Calculations on orthorhombic SrTe$_2$ in Pnma with PBEsol+D3(BJ) yield a computed widest gap near the Fermi level of 0.531 eV and a computed gap between filled and empty levels of 0.531 eV.
Calculations on a neutral Te vacancy (site 7 of 7) in Mo4STe7 in P1 (24-atom cell) with HISS yield a computed widest gap near the Fermi level of 0.619 eV and a computed gap between filled and empty levels of 0.619 eV.
Calculations on tetragonal KCuC$_2$ in P4$_2$/mmc with HSE06 yield a computed widest gap near the Fermi level of 3.133 eV and a computed gap between filled and empty levels of 3.133 eV.
In the lab, Ga2AlN3 (alloy, P63mc) shows a band gap of 4.09 eV (film, photoluminescence peak). With r2SCAN+D3(BJ), we obtain for a neutral Ga vacancy (V$_{\mathrm{Ga}}$) (site 1 of 2) in orthorhombic Ga$_2$AlN$_3$ in C222$_1$ (48 atoms per supercell) a computed widest gap near the Fermi level of 1.804 eV and a computed gap between filled and empty levels of 0.866 eV.
With HSE06+D3(BJ), we obtain for Be substituting for As in Sb2AsS2 in C2/m (1 in 6) a computed widest gap near the Fermi level of 0.811 eV.
With GGA-PBEsol, we obtain for a Si substitutional on Al (Si$_{\mathrm{Al}}$) (site 1 of 2) in trigonal GaAl$_5$P$_6$ in P31m (1 in every 15 substituted) a computed widest gap near the Fermi level of 1.498 eV and a computed gap between filled and empty levels of 0.000 eV.
With HSE06, we obtain for a neutral Pb-on-Te antisite (next to 6 Pb) in MgPb3Se2Te2 in R3m (32-atom cell) (remark: doubtful: the moment doesn't fit the electron count, so bands are partly filled on this k-mesh) a computed widest gap near the Fermi level of 0.228 eV, a computed gap between filled and empty levels of 0.000 eV, a net spin moment of the cell of 1.752 μB and a largest spin moment on one atom of 0.527 μB.
With HSE06, we obtain for a neutral Mg self-interstitial (Mg$_{\mathrm{i}}$) in trigonal MgTlO$_6$I in P312 (27 atoms per supercell) a computed widest gap near the Fermi level of 1.440 eV and a computed gap between filled and empty levels of 0.000 eV.
Calculations on a Cd substitutional on Zn (Cd$_{\mathrm{Zn}}$) (site 3 of 3) in monoclinic Zn$_3$PBrI$_2$ in Pm (1 in every 12 substituted) with HSE06 yield a computed widest gap near the Fermi level of 2.569 eV and a computed gap between filled and empty levels of 2.569 eV.
With HSE06, we obtain for a Hf substitutional on Ag (Hf$_{\mathrm{Ag}}$) (4-fold site) in tetragonal Ag$_6$SiSO$_8$ in I4$_1$/amd (1 in every 12 substituted) a computed widest gap near the Fermi level of 0.396 eV and a computed gap between filled and empty levels of 0.000 eV.
With r²SCAN, we obtain for a Bi substitutional on Sr (Bi$_{\mathrm{Sr}}$) in monoclinic Sr$_2$MgTeO$_6$ in C2/m (1 in every 6 substituted) a computed widest gap near the Fermi level of 2.600 eV and a computed gap between filled and empty levels of 0.000 eV.
Calculations on a neutral Sn self-interstitial (Sn$_{\mathrm{i}}$) in rhombohedral Sn$_2$HfSiO$_6$ in R3 (40 atoms per supercell) with DD-r2SCANH yield a computed widest gap near the Fermi level of 1.305 eV, a computed gap between filled and empty levels of 1.271 eV and a largest spin moment on one atom of 0.231 μB.
Calculations on a neutral Pt-on-S antisite (Pt$_{\mathrm{S}}$) (next to 3 Mn) in rhombohedral Mn$_3$PtS$_8$ in R-3m (24 atoms per supercell) with PBEsol0 yield a computed widest gap near the Fermi level of 1.128 eV, a computed gap between filled and empty levels of 1.128 eV, a net spin moment of the cell of 18 μB and a largest spin moment on one atom of 3.560 μB.
With GFN1-xTB (tight binding), we obtain for GeSiC3 in R-3m a computed widest gap near the Fermi level of 0.375 eV and a computed gap between filled and empty levels of 0.375 eV.
With HSE06, we obtain for SnHgAg2Te4 in I-42m, No. 121 a computed widest gap near the Fermi level of 0.271 eV and a computed gap between filled and empty levels of 0.271 eV.
Calculations on a neutral O vacancy (V$_{\mathrm{O}}$) (site 1 of 2) in rhombohedral La$_2$YLuO$_6$ in R3 (30 atoms per supercell) with B3PW91 yield a computed widest gap near the Fermi level of 3.203 eV and a computed gap between filled and empty levels of 2.085 eV.
Calculations on monoclinic Ba$_2$TiO$_4$ in P2$_1$/c with HSE06 yield a computed widest gap near the Fermi level of 5.759 eV and a computed gap between filled and empty levels of 5.759 eV.
Calculations on a neutral As vacancy (V$_{\mathrm{As}}$) (site 2 of 2) in monoclinic Sr$_3$Ga$_2$As$_4$ in C2/c (36 atoms per supercell) with evGW0@r2SCAN (remark: doubtful) yield a computed widest gap near the Fermi level of 0.418 eV.
Calculations on Te substituting for I in NaH2I in P21/m (1 in 8) with DD-RSH-CAM (remark: doubtful) yield a computed widest gap near the Fermi level of 3.102 eV.
With HSE06, we obtain for a P substitutional on Se (P$_{\mathrm{Se}}$) in tetragonal Sr$_2$Mn$_2$OSe$_2$F$_2$ in I4/mmm (1 in every 8 substituted) a computed widest gap near the Fermi level of 2.166 eV and a computed gap between filled and empty levels of 0.000 eV.
With MGGAC, we obtain for a Si substitutional on Sn (Si$_{\mathrm{Sn}}$) in monoclinic SnSe$_5$ in C2/m (1 in every 6 substituted) a computed widest gap near the Fermi level of 0.798 eV and a computed gap between filled and empty levels of 0.798 eV.
Measurements on undoped Mg2SiO4 (forsterite, Pnma) find a band gap of 8.8 eV. Calculations on a Ni substitutional on Mg (Ni$_{\mathrm{Mg}}$) (site 2 of 3) in wadsleyite (Mg$_2$SiO$_4$) in Imma (1 in every 16 substituted) with DD-r2SCANH yield a computed widest gap near the Fermi level of 8.468 eV, a computed gap between filled and empty levels of 8.468 eV, a net spin moment of the cell of 2 μB and a largest spin moment on one atom of 1.799 μB.
With r2SCAN50, we obtain for a N substitutional on S (N$_{\mathrm{S}}$) (site 1 of 6) in monoclinic Hg$_2$Zn$_5$S$_6$Se in Cm (doped with 16.7% nitrogen) (remark: doubtful: the k-mesh, or the interpolation on it, may be too coarse) a computed widest gap near the Fermi level of 1.810 eV, a net spin moment of the cell of 0.333 μB and a largest spin moment on one atom of 0.277 μB.
Calculations on Cs2CaH4 in I4/mmm with r²SCAN yield a computed widest gap near the Fermi level of 3.451 eV and a computed gap between filled and empty levels of 3.451 eV.